Simulation summary

We ran DD-r²SCANH with spin-orbit coupling on PbBi2Nb2O9 in I4/mmm and found that its computed energy band gap is 2.70 eV. Measurements on PbBi2Nb2O9 (Cmc21) find an optical gap of 2.88 eV (at an unstated temperature, by diffuse reflectance, on a powder).

When orthorhombic YMoB4 in Pbam is calculated with DFT (r2SCAN), the compression modulus is 221 GPa.

When the orthorhombic Mg2CdZnO4(100) surface in Pmn21 is calculated with DFT (r2SCAN), the surface energy per unit area is 1.28 J m-2.

When orthorhombic Y2Mo3Ge4 in Pnma is calculated with DFT (r2SCAN), the mean atomic volume is 17.7 Å^3/atom.

We ran r²SCAN+rVV10 on cubic LiBC4N4 in P-43m and found that its net magnetic moment μ is 0.00 μ_B/atom.

We ran r²SCAN+rVV10 on triclinic Ag2HgSiSe2S2 in P1 and found that its E_f is -0.36 eV/atom.

When L12-ordered Mn3Ir is calculated with DFT (r2SCAN), the mean atomic volume is 13.9 Å^3/atom.

We ran hybrid DFT (HSE06) on monoclinic NaLuMgMoO6 in P21 and found that its computed smallest direct band-gap energy Eg,dir is 4.08 eV.

When the orthorhombic ordered LiMg0.25Hg0.75(112) surface in Immm is calculated with DFT (r2SCAN), the WF is 3.14 eV.

When the orthorhombic Ba2CdAs2(021) surface in Cmc21 is calculated with DFT (r2SCAN), the surface energy per unit area is 0.61 J m-2.

When the tetragonal Al11Se16(211) surface in P-4m2 is calculated with DFT (r2SCAN), the surface energy per unit area is 0.34 J m-2.

When wurtzite MgTe in P63mc (wavelength: 193) is calculated with hybrid DFT (HSE06), the HSE06 refractive index at 193 nm is 2.27 and the optical birefringence at a wavelength of 193 nm based on the HSE06 electronic structure is 0.266.

When Pr4SnTe3 in I4/mmm is calculated with r²SCAN, from the optical spectrum, the ωp,intra is 3.86 eV.

We ran r²SCAN with independent particles and G0W0's gap on tetragonal Sr2MgWO6 in I4/m (gap: G0W0, wavelength: 365, thickness: 500) and found that its polarization anisotropy of the absorption onset is 0.01 eV, its absorption coefficient at 365 nm is 0.00 per μm, its theoretical maximum solar cell efficiency for a film 500 nm thick is 0.0 %, its high-frequency dielectric constant ε∞ in the independent-particle approximation is 3.99 and its Abbe no. is 33.1.

When monoclinic Bi2SbSe4 in C2/m is calculated with r²SCAN+rVV10, from the Fermi surface, the average plasma frequency is 2.67 eV.

We ran Meep, on r²SCAN with the gap of VASP's G0W0@r²SCAN on monoclinic Sr2FeTaO6 in P21/c (gap: G0W0, wavelength: 248, period: 100, width: 30, height: 150) and found that its wire-grid polarizer extinction ratio at 248 nm is 27.9 dB and its wire-grid polarizer transmittance at 248 nm is 47 %.

We ran r²SCAN+U on tetragonal SnVO4 in P-421m (temperature: 300) and found that its relative weight of four-phonon processes in the scattering of heat-conducting phonons at 300 K (r2SCAN+U Boltzmann transport) is 6.6 % and its thermal-conductivity-weighted median phonon mean free path Λ50 at 300 K (Boltzmann transport, r2SCAN with Hubbard U) is 27.6 nm.

We ran DD-RSH-CAM with spin-orbit coupling on tetragonal Ag2MgSiS4 in I-42m and found that its computed difference between the lowest direct and fundamental band gaps (E_dir − Eg) in DD-RSH-CAM is 0.11 eV.

When orthorhombic Cs2Ag2ZrSe4 in C222 is calculated with r²SCAN+rVV10, the r2SCAN-BTE phonon thermal conductivity at 300 K, maximised over all directions is 0.81 W m⁻¹ K⁻¹.

We ran r²SCAN+rVV10 on tetragonal Cu2BeSiS4 in I-4 and found that its calculated density is 3.70 g/cc, its energy above the convex hull of competing phases is -17 meV per atom and its cohesive energy of the solid is 4.40 eV/atom.

When monoclinic RbNa7Co2O6 in C2/m is calculated with r²SCAN+U, the computed energy band gap is 1.77 eV.

When orthorhombic Li4ScPd3 in Immm is calculated with DFT (r2SCAN), the E_f is -0.49 eV/atom.

We ran DFT (r2SCAN) on rhombohedral Ca4HfO6 in R-3c and found that its shear elastic modulus is 47 GPa and its Young modulus is 122 GPa.

When the monoclinic Ni6Zn5Al(121) surface in P2/m (NM calculation) is calculated with DFT (r2SCAN), the surface energy per unit area is 1.68 J m-2.